tetragonal CsAg2Bi [I41/amd]; PBEsol; ΔHf: 0.03 eV per atom
calcite-type CrBO3, double counting: following, kelvin: 600; PBEsol+DMFT at 600 K; magnetic-ion contribution to the states at the poorer edge of the DMFT gap (0 if there is no gap or a wide band sets it): 78 %; DMFT average long-lived local moment per Cr atom: 3.0 Bohr magnetons
orthorhombic LaNb3O6 [Immm]; r²SCAN+D4; largest atom-resolved magnetic moment: 0.26 Bohr magnetons; saturation magnetization: 0.09 T; unsigned degree of spin polarisation at EF: 84 %; energy advantage of parallel spin alignment over the best alternative arrangement: 15.8 meV per magnetic atom
TlS [Pna21]; r2SCAN; average volume per atom: 29.3 Å3/atom [experiment: TlS (I4/mcm): volume = 25.76 Å³/atom (diffraction)]
BaBe2N2 [I4/mmm]; r²SCAN+rVV10; average volume per atom: 10.8 Å3/atom
SrZnB4 [Cmmm]; r²SCAN+rVV10; rigidity modulus: 98 GPa; E: 237 GPa
orthorhombic Na2TiO3 [Cmc21]; HSE06; calculated energy gap: 5.77 eV
tetragonal Si4B2O11 [I-4m2]; PBE; ΔHf: -2.64 eV per atom
orthorhombic CsAuUSe3 [Cmcm]; r²SCAN+rVV10; ΔHf: -1.26 eV per atom
tetragonal Na2Dy2O(PO4)2 [I-42m]; r2SCAN; average volume per atom: 12.2 Å3/atom
trigonal GaAlGe2Te2 [P-3m1]; r2SCAN; average volume per atom: 29.0 Å3/atom
tetragonal Lu(BF4)F2 [I-4]; r2SCAN; density: 4.84 g/cm^3; decomposition energy (negative if stable): 33 meV atom⁻¹; crystal binding energy relative to isolated atoms: 5.66 eV per atom
cubic Hg3Te2Br2 [I213]; PBE; ΔHf: -0.35 eV per atom
rock-salt InTe; r²SCAN+rVV10; net magnetic moment μ: 0.00 Bohr magnetons per atom
trigonal KFeMo2O8 [P-3m1], gap: HSE06, wavelength: 589, thickness: 500; r²SCAN+U with independent particles and HSE06's gap; high-frequency dielectric constant ε∞ in the independent-particle approximation: 3.72
hexagonal TaB2 [P-6m2]; r2SCAN; net magnetic moment μ: 0.06 Bohr magnetons per atom
monoclinic NaMnV2S6 [C2/m]; r2SCAN; ΔHf: -1.09 eV per atom
tetragonal Na2CrSiO4 [P4/nmm]; r²SCAN+U; ΔHf: -2.32 eV per atom
orthorhombic Mn3HF5 [Pmn21]; r²SCAN+U; average volume per atom: 12.7 Å3/atom
Sr2Cu2O5 [Pmma]; r2SCAN; density: 5.61 g/cm^3; decomposition energy (negative if stable): 71 meV atom⁻¹; crystal binding energy relative to isolated atoms: 4.59 eV per atom; density of states at the Fermi level: 0.41 per eV per atom
monoclinic NaCo3O6 [C2/m]; r²SCAN+rVV10; ΔHf: -1.38 eV per atom
rhombohedral CaPb2As2 [R-3m]; r²SCAN+rVV10; density: 7.06 g/cm^3; decomposition energy (negative if stable): -93 meV atom⁻¹; crystal binding energy relative to isolated atoms: 3.56 eV per atom; density of states at the Fermi level: 0.018 per eV per atom
tetragonal La2ZnO2Cl4 [P-4m2]; r²SCAN+rVV10, fully quasi-harmonic; fully quasi-harmonic mean linear thermal expansivity at T = 300 K computed with r2SCAN: 15.2 10⁻⁶/K
rhombohedral Al2CO [R-3m]; r2SCAN; ΔHf: -1.30 eV per atom